DFT results

crystal, space group, case, functional, result, expt.
orthorhombic Ni₃O₈P₂, Cmce, -, r2SCAN+U, elastic shear modulus 88 GPa; Young's modulus (Y) 225 GPa, -
cubic Ru₃Ta, Pm3̄m, (111)-oriented surface, r2SCAN, WF 4.7 eV, -
trigonal Mg₃NSb, P3̄m1, -, HSE06, theoretical minimum direct energy gap 1.37 eV; theoretical E_gap with SO coupling 1.04 eV, "Mg3NSb (Pm-3m): smallest direct gap = 1.3 eV (film, 295 K, optical absorption onset)"
CuMnOSe, P4/nmm, -, r2SCAN+rVV10, E_form -1.0 eV/atom, -
tetragonal CHfMnTi, P4mm, -, r2SCAN, cell volume per atom 14 Å3/atom, -
tetragonal Mn₄O₁₀Si, P4̄2₁m, -, r2SCAN+U, density 5.05 g/cm³; energy relative to the most stable decomposition products 33 meV atom⁻¹, -
rhombohedral Sb₂Sn₃Te₆, R3̄m, -, r2SCAN+rVV10, cell volume per atom 32 Å3/atom, -
orthorhombic FeNaO₃, Cmcm, -, the RPA on the volume (on r2SCAN's orbitals), V_RPA 9.94 Å3/atom, -